DFT results

DFT (PBE) gives TiMo in R-3m a density of states within about 0.2 eV of the Fermi level of 1.244 states/eV per atom. PBE+D3 gives SnSi7C8 in R3m (+1% equibiaxial strain in (0001)) a mean electron mass of 0.43 electron masses. DFT (PBE) predicts that Si3CSn2 in P3m1 has a density of states within about 0.2 eV of the Fermi level of 0.233 states/eV per atom. DFT (LDA) predicts that titanium chromium iodide (TiCrI6) in R3 has an energy of formation of -1.08 eV per atom. DFT (r2SCAN) predicts that strontium ruthenium titanium oxide (Sr2RuTiO6) in P4/mmm (external pressure of 8 GPa) (remark: doubtful) has a spin polarisation near the Fermi level of -81.74 % and a largest spin moment on one atom of 1.409 μB. PBE0@PBE predicts that KLi3GeO4 in P-1 has a calculated band gap of 6.20 eV. DFT (PBEsol) predicts that palladium phosphide (PdP2) in C2/c has an energy of formation of -0.49 eV per atom. DFT (PBE) gives a free-standing 2D crystal of tungsten hafnium sulfide (WHfS4) a work function of 6.02 eV. DFT (PBE) gives a sheet of TaRe2S5Se (-1.2% uniaxial strain in its plane, at right angles to a shortest lattice vector) an energy relative to the unstrained cell of 1.320 meV/atom and a uniaxial stress, positive in tension of -1.076 N/m. DFT (PBE) predicts that nickel tungsten antimonide (Ni2WSb) in Fm-3m has a density of states within about 0.2 eV of the Fermi level of 1.038 states/eV per atom, a mean Fermi velocity of 2.744 10⁵ m/s, a spin polarisation near the Fermi level of 14.95 % and a largest spin moment on one atom of 0.589 μB. Buckingham (force field) predicts that rutile TiO2 (uniaxial [001] strain of -1%) (remark: without LO-TO splitting) has a top optical phonon of 871 cm⁻¹. Measurements on unstrained TiO2 (rutile, P42/mnm) find a highest zone-centre phonon of 826 cm⁻¹ (Raman-active B2g mode). PET-OMat-S+D3(BJ) (machine-learned potential) gives In3PAs2 in P6_3mc a bulk modulus of 55 GPa. RPBE predicts that GaAlSb2 in P-4m2 (-1% biaxial strain in the (001) plane) has an energy relative to the unstrained cell of 1.524 meV/atom and a mean in-plane stress, positive in tension of -0.793 GPa. DFT (PBE) predicts that In2GaAlP4 in P3m1 has a volume of 23.6 Å³ per atom. DFT (LDA) gives WMoSe4 in P21/m (+1.2% uniaxial strain along [100]) an energy relative to the unstrained cell of 1.783 meV/atom and a uniaxial stress, positive in tension of 2.299 GPa. r²SCAN+D3(BJ) predicts that InAl3P2As2 in P3m1 (in the unit cell of GaAl3P2As2) has a calculated band gap of 1.13 eV. DFT (PBE) predicts that monoclinic Li2ZrO3 in C2/c (-0.5% equibiaxial strain in (001)) has a longest distance from Li to its first shell of neighbours of 2.420 Å and a strain normal to the (001) plane of 0.206 %. DFT (r2SCAN) predicts that barium strontium titanium oxide (BaSrTi2O6) in Amm2 (+2.4% equibiaxial strain in (001)) has an energy relative to the unstrained cell of 15.36 meV/atom and a mean in-plane stress, positive in tension of 7.826 GPa. DFT (r2SCAN) predicts that barium titanium manganese oxide (Ba4TiMn3O12) in Cmmm has a largest spin moment on one atom of 2.980 μB. DFT (PBE) gives strontium manganese arsenide (SrMn4As6) in P-1 a net moment of 0.73 μB per atom. MACE-MPA-0 (machine-learned potential) gives niobium titanium molybdenum nitride (NbTi2MoN4) in P4/mmm an elastic constant C44 of 47.25 GPa. DFT (PBE) predicts that KBa4Sb3O in I4/mcm (+2% uniaxial strain along [001]) has a lattice constant a of 8.910 Å, a lattice constant c of 17.17 Å, a density of 4.724 g/cm³, a mean distance to the nearest neighbour of 2.896 Å and a mean transverse strain of -0.508 %. Experiment gives unstrained KBa4Sb3O (I4/mcm) a = 8.824, c = 16.594 Å. PET-OMat-S (machine-learned potential) predicts that WHfSi2O8 in Imm2 (-1% biaxial strain in the (001) plane) has a volume of 10.1 Å³ per atom. revPBE gives ZrCrN2 in P4/mmm a net moment of 0.72 μB per atom.